compound  symmetry  system  functional  remark  mean atomic volume [Å³ per atom]  measured
zinc-blende SiGe  F-43m  -  GFN1-xTB (tight binding)  -  23.1  -
trigonal Se  P3121  -1.5% (0001) biaxial strain  revPBE+D3(BJ)  -  23.5  unstrained Se (P3121): volume 27.26 Å³/atom (diffraction)
SnSi3Ge4  Pm  -  GFN1-xTB (tight binding)  -  24.2  -
monoclinic In3Ga2Al3N8  Pm  -  MACE-MPA-0 (machine-learned potential)  -  12.7  -
tetragonal LiFeP  P4/nmm  +3% axial strain in the [001] direction  DFT-r2SCAN  -  13.4  -
K2HgAs  P63/mmc  -1% biaxial strain in the (10-10) plane  PET-MAD-S 1.6 (machine-learned potential)  -  31.2  -
tetragonal CaAl2ZrO6  P4/mmm  -  DFT-PBEsol  -  9.7  -
tetragonal GeSe2  I-42d  +4.5% axial strain in the [001] direction  PET-OMat-S (machine-learned potential)  -  29.8  -
monoclinic AgCu2Sn  Pm  +1.2% axial strain in the [001] direction  DFT-PBE  -  16.4  -
trigonal Mo2TeSe  P3m1  -  rev-vdW-DF2  -  19.5  -
monoclinic Al2AsSb  Cm  -0.8% (100) biaxial strain  DFT-PBEsol  -  25.7  -
rhombohedral YSc2In2N5  R-3m  -0.5% (0001) biaxial strain  DFT-PBE  -  12.7  -
tetragonal AlGa2P3  I-4m2  +3% (001) biaxial strain  SevenNet-l3i5 (machine-learned potential)  -  21.4  -
trigonal LaYO3  P-3m1  -  PET-OMat-S (machine-learned potential)  -  15.2  -
TaSi3C4  Cm  -  PET-OMAD-S (machine-learned potential)  -  10.6  -
KF  Fm-3m  +1.2% biaxial strain in the (111) plane  PBEsol+D3(BJ)  -  18.0  unstrained KF (Fm-3m): volume 19.11 Å³/atom (diffraction)
fcc Pt  -  at a pressure of 4.5 GPa  EAM (force field)  -  14.8  Pt (Fm-3m) at ambient pressure: volume 15.08 Å³/atom (diffraction)
orthorhombic Hf3Ti5Si8  Pmm2  -  DFT-PBEsol  -  15.6  -
orthorhombic SnTe  Pnma  -  DFT (LDA)  -  30.4  SnTe (Fm-3m): volume 31.11 Å³/atom (diffraction)
Pb2HfZrO6  I4mm  +2% biaxial strain in the (110) plane  DFT-PBEsol  -  14.6  -
cubic K2AgFeF6  Fm-3m  -  DFT-PBE  not the ground state  16.7  -
tetragonal NbZr2O6  I4/mmm  -  DFT-PBE  -  11.0  -
orthorhombic W3Ru2Al3  Pmm2  -  DFT-PBE  -  14.9  -
rhombohedral GaAlN2  R-3m  -  PET-OMat-S (machine-learned potential)  -  9.1  -
tetragonal HfGeSi4N8  I-4  +0.5% axial strain in the [001] direction  GFN1-xTB (tight binding)  -  11.3  -
rock-salt MgS  Fm-3m  -  AM05  -  17.4  volume 17.61 Å³/atom (diffraction)
orthorhombic CdZnSeTe  Pmm2  -1% (001) biaxial strain  DFT (LDA)  -  26.6  -
orthorhombic CdSn5O6  Pmm2  -  DFT (LDA)  -  16.6  -
columbite TiO2  -  -1% axial strain in the [010] direction  DFT-r2SCAN  -  10.2  unstrained TiO2 (P42/mnm): volume 10.41 Å³/atom (diffraction)
CeAu4Si2  Cmmm  -3% biaxial strain in the (100) plane  SevenNet-l3i5 (machine-learned potential)  -  18.7  -
delta′-Ti2N  I41/amd  -2.4% (001) biaxial strain  revTPSS  -  12.1  unstrained Ti2N (I41/amd): volume 12.58 Å³/atom (diffraction)
rhombohedral CdHgSeTe  R3m  -  DFT (LDA)  -  30.6  -